| Crystal | Symmetry | System | Theory | Longitudinal wave velocity of the polycrystalline aggregate [km s⁻¹] | Transverse acoustic velocity vT in polycrystalline form [km s⁻¹] | Debye characteristic temperature from elastic data [K] | experiment |
|---|---|---|---|---|---|---|---|
| MoNi2 | Cmcm | - | DFT (PBEsol) | 6.279 | 3.125 | 457.5 | - |
| ordered BeSiAs0.5P1.5 | C2, monoclinic | - | DFT (PBEsol) | 7.888 | 4.774 | 611.0 | - |
| Al5 Ga1 P3 Sb3 | Pmm2, orthorhombic | - | r2SCAN meta-GGA | 5.779 | 3.330 | 379.0 | - |
| α-SrSi2 | - | - | DFT (PBEsol) | 5.508 | 3.029 | 354.4 | Debye temperature 380 K (polycrystal, from elastic constants, quoted from Hashimoto et al.) |
| As2 Be1 Cd1 Sb2 Sn2 | Fmm2, orthorhombic | - | DFT (PBEsol) | 3.966 | 2.172 | 238.6 | - |
| PtCo3 | Pm-3m | - | EAM (force field) | 4.522 | 2.049 | 301.6 | - |
| ZnY3N | Pm-3m | - | PET-MAD-S 1.6 (machine-learned potential) | 5.286 | 3.175 | 375.1 | - |
| N1 Ti2 | Cmcm, orthorhombic | - | DFT (PBEsol) | 7.934 | 4.625 | 669.2 | - |
| Si-III | - | at 4 GPa | r2SCAN meta-GGA | 9.030 | 5.482 | 693.0 | Si (Fd-3m) at ambient pressure: longitudinal speed of sound 9 km/s (anisotropic); Si (Ia-3) at ambient pressure: Debye temperature 517 K (polycrystal, calorimetric, low-temperature heat capacity); Si (cubic, Fd-3m) at ambient pressure: transverse speed of sound 5.3 km/s |
| Nb6PdAu | Pm-3 | - | DFT (PBEsol) | 5.368 | 2.668 | 346.1 | - |
| Ca4 F4 S1 Se1 | Cmmm, orthorhombic | - | DFT (PBEsol) | 5.379 | 2.704 | 353.7 | - |
| Rb2NaCaF6 | Fm-3m | - | DFT (PBEsol) | 3.955 | 2.025 | 260.6 | - |
| ordered LaZnAs0.75P0.25 | Imm2, orthorhombic | - | DFT (PBEsol) | 4.611 | 2.668 | 318.0 | - |
| ordered BaSe0.5S0.25Te0.25 | Pmmm, orthorhombic | - | DFT (PBEsol) | 3.691 | 2.094 | 210.1 | - |
| Pt2GeSi | Cm | - | DFT (PBEsol) | 3.987 | 1.362 | 180.6 | - |
| Al1 C1 Fe2 La2 Si1 | Cm, monoclinic | - | DFT (PBEsol) | 4.771 | 2.692 | 343.6 | - |